DFT results

With vdW-DF-cx, we obtain for Zr substituting for Ti in TiAl2 (Cmmm) (1 in 12) (remark: doubtful: it includes the strain energy of another functional's geometry) a substitution energy of -0.12 eV.

With r²SCAN, we obtain for a gallium-on-manganese substitution (6-fold site) in Mn$_2$HfSnO$_6$ (R3) (substitution level 1/8) (remark: doubtful: the moment doesn't fit the electron count, so bands are partly filled on this k-mesh) a M$_{tot}$ per cell of 5.098 μ_B and a maximum local spin moment of 4.289 μ_B.

With r²SCAN, we obtain for the (11$\bar{2}$0) face of anti-CdCl2-type diyttrium carbide (d$_{slab}$ = 10.7 Å) a work function of 2.76 eV. In the lab, Y2C (R-3m) shows a work function of 2.9 eV (polycrystal, photoelectron spectroscopy).

With HSE06, we obtain for a silver-on-magnesium substitution in SrMg$_2$AuGa (I4mm) (substitution level 1/10) an average DOS within approximately ±0.4 eV of the Fermi level of 0.473 states/eV per atom.

Calculations on the (10-10) surface of Pt3Cu2 (P-3m1) (9.4 Å film) with BEEF-vdW (remark: doubtful: it includes the strain energy of another functional's geometry) yield a surface formation energy of 1.83 J/m2.

With r²SCAN, we obtain for the (110) face of TiV$_2$ (I4/mmm) (d$_{slab}$ = 6.4 Å) an average DOS within approximately ±0.2 eV of the Fermi level of 1.689 states/eV per atom.

Calculations on the (11$\bar{2}$0) face of ordered InAs$_{0.4}$Sb$_{0.6}$ (R$\bar{3}$m) (d$_{slab}$ = 8.2 Å) with LDA (remark: doubtful) yield an average DOS within approximately ±0.2 eV of the Fermi level of 0.427 states/eV per atom.

Calculations on the (001) face of LaRhGe (C2/m) (d$_{slab}$ = 5.2 Å) with HSE06 yield a work function of 2.32 eV.

With PBEsol, we obtain for a neutral aluminum monovacancy (site 2 of 4) in TiCoAl$_4$ (Amm2) (cell size N$_{atoms}$ = 36) an average DOS within approximately ±0.4 eV of the Fermi level of 0.592 states/eV per atom.

Calculations on the (100) face of ordered In$_{0.4}$Ga$_{0.6}$P (I$\bar{4}$m2) (d$_{slab}$ = 4.0 Å) with r²SCAN yield a CBM depth below vacuum of 3.71 eV.

With r²SCAN, we obtain for I substituting for Se in Cu2HgGeS3Se (Cm) (1 in 4) a length of lattice vector a of 7.955 Å, a b-axis lattice constant of 7.954 Å, a cell length c of 6.650 Å, a ⟨d⟩ from the doped site to its 4 NNs of 2.809 Å and an atomic volume change ΔΩ/Ω$_0$ of 2.847 %.

With N12-SX, we obtain for the (100) face of Zn$_2$AlNO$_2$ (Cmc2$_1$) (d$_{slab}$ = 9.5 Å) a CBM depth below vacuum of 2.63 eV.

With HISS, we obtain for a neutral strontium monovacancy (site 2 of 2) in Sr$_3$Ti$_2$SnO$_9$ (P$\bar{3}$m1) (cell size N$_{atoms}$ = 30) (remark: doubtful: the run may have ended in a false, metastable or unconverged electronic or spin state) a calculated largest eigenvalue gap in the neighborhood of the Fermi level of 3.583 eV, a calculated HOMO-LUMO gap of 0.000 eV, a M$_{tot}$ per cell of 2 μ_B and a maximum local spin moment of 0.426 μ_B.

Calculations on a thin (101)-oriented layer of cadmium oxide (CdO) (about 10 Å thick, with mercury in place of the outermost cadmium) with LDA yield a CBM depth below vacuum of 5.41 eV.

Calculations on MnFe$_3$ (P4/mmm) with r²SCAN (remark: doubtful: it includes the strain energy of another functional's geometry) yield a formation enthalpy of 0.16 eV per atom.

Calculations on the (111) surface of Fr2PdBr6 (Fm-3m) (6.2 Å film) with r2SCAN+D3(BJ)+SOC yield a CBM depth below vacuum of 4.92 eV.

Calculations on the (11$\bar{2}$0) face of SrPt$_2$Si (P6$_2$22) (d$_{slab}$ = 7.2 Å) with MS0 yield a work function of 3.76 eV.

Calculations on ZrGeSSe$_3$ (P1) with PET-MAD-S 1.6 (machine-learned potential) (remark: doubtful: it includes the strain energy of another functional's geometry) yield a formation enthalpy of -0.85 eV per atom.

With rev-vdW-DF2, we obtain for the (100) surface of V5Al (Cmmm) (8.6 Å film) a work function of 5.04 eV.

With r²SCAN, we obtain for a neutral O vacancy (4-fold site) in BaCoSe2O8 (R-3) (36-atom cell) a M$_{tot}$ per cell of 9 μ_B and a maximum local spin moment of 2.652 μ_B.

Calculations on the (010) surface of Y5ZrSb6 (C2/m) (6.4 Å film) with PBEsol yield a surface formation energy of 1.22 J/m2.

Calculations on Ga$_4$Al$_2$N$_5$P (Cm) with r²SCAN yield a length of lattice vector a of 12.13 Å, a b-axis lattice constant of 3.269 Å and a cell length c of 7.765 Å.

With TM, we obtain for a beryllium-on-nitrogen substitution in CN (Pnnm) (6.25% Be doping) a calculated largest eigenvalue gap in the neighborhood of the Fermi level of 2.352 eV and a calculated HOMO-LUMO gap of 0.000 eV.

Calculations on the (100) face of Mo$_6$Ag (Fmmm) (d$_{slab}$ = 7.8 Å) with r2SCAN+SOC yield a calculated energy gap of 0.00 eV.